Computed values

r2SCAN0 run on Lu3Al5O12 (space group Ia-3d) (remark: without LO-TO splitting) finished: top optical phonon = 909 cm⁻¹ [experimental value: Lu3Al5O12 (Ia-3d): highest zone-centre phonon = 864 cm⁻¹ (polycrystal, doped, 295 K, Raman scattering)]
r2SCAN run on orthorhombic NbCaO3, (111) surface plane finished: surface energy = 1.50 J/m²
r2SCAN+U run on Li3NiFe4O8 (space group P-4m2) finished: net moment = 0.00 μB per atom
HSE06 run on SnGa2O4 (space group Ama2) finished: energy of formation = -1.71 eV per atom
r2SCAN run on Ba3Ru2O9 (space group R-3m) finished: shear modulus = 51 GPa, Young's modulus = 133 GPa
r2SCAN run on Hf4N3 (space group R3m) finished: volume = 13.2 Å³ per atom
G₀W₀@r2SCAN run on Ti4Li2O9 (space group P-3c1) finished: calculated least direct gap by G0W0 with spin-orbit coupling = 5.04 eV, calculated excess of the least direct gap over the band gap by G0W0 with spin-orbit coupling = 0.09 eV
r2SCAN with independent particles and HSE06's gap run on disodium hexatitanate (space group C2/m), gap: HSE06, wavelength: 589, thickness: 500 finished: spread of the onset of absorption between polarisations = 0.03 eV, absorption coefficient at 589 nm = 0.00 per μm, limiting solar efficiency of a film 500 nm thick = 0.0 %, electronic permittivity by independent particles = 4.42, Abbe number = 23.1
B3LYP run on ordered Mg0.25Zn0.75O (space group Cm) finished: volume = 12.2 Å³ per atom
r2SCANh run on Nb2Ti6La5Li3O26 (space group P2) finished: energy of formation = -3.38 eV per atom
a photodiode's simulation (drift-diffusion, with HSE06's gap and carriers and r2SCAN+rVV10's spectrum) run on germanium ditelluride (space group I-42d) finished: photodiode bandwidth = 12.90 GHz, bandwidth-efficiency product = 0.0072 GHz, saturation current density = 4869.2 A/cm², quantum efficiency at 940 nm = 0.00 %
r2SCAN+rVV10 run on Ta2ThO7 (space group Imma) finished: net moment = 0.00 μB per atom
r2SCAN run on 6H-Ta2Ba4O9 (space group P63/m) finished: calculated least direct gap = 4.59 eV
r2SCAN+rVV10 run on Li2Tl2GeTe4 (space group Fmm2), (100) surface finished: surface energy = 0.28 J/m²
an independent-particle absorption spectrum (r2SCAN, shifted to HSE06's gap) run on Ba3MgTa2O9 (space group P-3m1), gap: HSE06, wavelength: 589, thickness: 500 finished: calculated height of the onset of absorption above the band gap = 0.34 eV, refractive index at 589 nm = 2.07, birefringence at 589 nm = 0.019
r2SCAN+U run on V2O3F3 (space group P1) finished: calculated least direct gap = 1.51 eV